Computed values

When cubic MgLa3O [Pm-3m, No. 221] is calculated with LDA, the theoretical E_gap is 0.00 eV. We ran HSE06 on orthorhombic In4Al3Sb4As3 [Imm2, No. 44] (cell parameters taken from Ga4Al3Sb4As3) and found that its theoretical E_gap is 1.28 eV. When LaCoAlGa [Cmc21] (on the lattice of YCoAlGa) is calculated with r²SCAN, the theoretical E_gap is 0.00 eV. When InS (orthorhombic, Pnnm) is measured, the band gap is 2.11 eV (single crystal, 10 K, optical absorption). When tetragonal indium monosulfide [P41212, No. 92] is calculated with DD-RSH-CAM, the theoretical E_gap is 3.23 eV. When rhombohedral RbYbSe2 [R-3m, No. 166] is calculated with HSE06 (remark: 4f levels left out), the theoretical E_gap is 2.78 eV. When monoclinic ZnInSiN3 [Cc, No. 9] is calculated with vdW-DF-cx, the theoretical E_gap is 1.71 eV. When cubic MgNi2Al [Fm-3m, No. 225] is calculated with r²SCAN, the theoretical E_gap is 0.00 eV. We ran PBEsol on tetragonal TiCoNi2 [P4/mmm, No. 123] (biaxially strained by +2% in the (001) plane, cell otherwise fixed) and found that its theoretical E_gap is 0.00 eV. When hexagonal V2MoTiN4 [P-6m2, No. 187] (cell parameters taken from V2MoCrN4) is calculated with r²SCAN+rVV10, the theoretical E_gap is 0.00 eV. We ran HSE06@PBE on trigonal potassium hexafluorogermanate (+2.4% (0001) biaxial strain) and found that its theoretical E_gap is 8.33 eV. We ran DD-r²SCANH on tetragonal Cs2AlH5 [P4/mmm, No. 123] and found that its theoretical E_gap is 4.49 eV. We ran HSE06 on cubic Ni2CuZn [Fm-3m, No. 225] and found that its theoretical E_gap is 0.00 eV.